When dolomite-type BaTi(BO3)2 is calculated with HSE06, the bulk modulus K at the HSE06 level is 106 GPa, the modulus of rigidity from HSE06 is 47 GPa and the modulus of elasticity (HSE06) is 122 GPa.
We ran HSE06+D3 on Ag3CuTeS (I2_13) and found that its bulk modulus K at the HSE06 level is 58 GPa, its modulus of rigidity from HSE06 is 13 GPa, its modulus of elasticity (HSE06) is 36 GPa, its mean sound speed is 1.46 km/s and its minimum shear modulus is 8.6 GPa.
We ran HSE06 on ReCN (P-6m2) and found that its bulk modulus K at the HSE06 level is 409 GPa, its modulus of rigidity from HSE06 is 251 GPa and its modulus of elasticity (HSE06) is 626 GPa.
We ran HSE06+D3 on Tl4In2Se5 (P31m) and found that its bulk modulus K at the HSE06 level is 27 GPa, its modulus of rigidity from HSE06 is 5 GPa, its modulus of elasticity (HSE06) is 15 GPa, its mean sound speed is 0.97 km/s and its minimum shear modulus is 2.8 GPa.
We ran HSE06 on BiPtRh2O6 (Cmmm) and found that its bulk modulus K at the HSE06 level is 224 GPa, its modulus of rigidity from HSE06 is 92 GPa and its modulus of elasticity (HSE06) is 242 GPa.
We ran HSE06 on CrB2 (R-3m) and found that its bulk modulus K at the HSE06 level is 146 GPa, its modulus of rigidity from HSE06 is 202 GPa and its modulus of elasticity (HSE06) is 415 GPa. In the lab, CrB2 (P6/mmm) shows a bulk modulus of 228 GPa, a shear modulus of 175 GPa (single crystal, 300 K, rectangular parallelepiped resonance) and a Young's modulus of 540 GPa.
When TiGe2O6 (P42/mnm) is calculated with HSE06, the bulk modulus K at the HSE06 level is 249 GPa, the modulus of rigidity from HSE06 is 141 GPa and the modulus of elasticity (HSE06) is 356 GPa.
When Mn3SbAs (P3m1) is calculated with HSE06+D3, the bulk modulus K at the HSE06 level is 65 GPa, the modulus of rigidity from HSE06 is 26 GPa, the modulus of elasticity (HSE06) is 69 GPa, the Pugh's ratio B/G is 2.49 and the minimum shear modulus is 21.1 GPa.